Fe2IrPt3Ni2 (Pmmm) by GGA-PBE => net spin moment 1.2 μB per atom
8H-SiC (P63mc), +3% biaxial strain in the (10-10) plane by EDIP (force field) => volume 11 A^3/atom [observed: unstrained SiC (8-layer polytype, P63mc): volume = 10.34 Å³/atom (diffraction)]
EuBe2Si2O7 (Pmn21) by PBE+U => formation energy -3.3 eV atom⁻¹
Hg2SbCl (R3m) by GGA-PBE => DOS within ~0.2 eV of E_F 0.189 states/eV per atom, mean carrier speed at the Fermi energy 3.359 10⁵ m/s
TaRu2Al (P4/mmm) by LDA => DOS within ~0.2 eV of E_F 0.230 states/eV per atom, mean carrier speed at the Fermi energy 5.088 10⁵ m/s
ZrTiSe4 (R-3m) by GGA-PBE => DOS within ~0.2 eV of E_F 0.517 states/eV per atom
Pb2TiRuO6 (I4/m), under uniaxial strain of -0.8% in the [001] direction by r²SCAN => lattice parameter a 5.577 Å, c 7.850 Å, density 8.967 g/cm³, mean nearest-neighbour (NN) spacing 2.105 Å, minimum distance from O to its nearest neighbors 1.951 Å, longest O bond length in the first coordination shell 1.986 Å
ε-TiH2 (I4/mmm), -0.5% biaxial strain in the (110) plane by PET-OMat-S (machine-learned potential) (remark: without LO-TO splitting) => highest Γ-point phonon frequency 1319 cm⁻¹